Computed values

crystal  space group  functional  r2SCAN gap without SOC [eV]  experiment
SrZrO3 (strontium zirconate)  No. 167  r²SCAN  4.25  -
Tl2MoO2F4  No. 40  r²SCAN  3.37  -
AcBiOSe2  P4/nmm  r²SCAN  0.83  -
RbZnI3  No. 36  r²SCAN  3.55  -
LiZn2InTe4  No. 121  r²SCAN  1.87  -
Cs2Tl2ZnF6  No. 12  r²SCAN  3.95  -
K2TeS3  P21/c  r²SCAN  2.62  -
C17H16N2S3  No. 2  r²SCAN  3.03  -
AgBiSnSe3  No. 11  r²SCAN  1.00  -
Fr2LiGa3F12  R-3m  r²SCAN  6.48  -
smithite (AgAsS2)  C2/c  r²SCAN  1.82  band gap = 1.95 eV (powder, diffuse reflectance absorption edge)
Ca2AlNbO6  No. 14  r²SCAN  4.03  -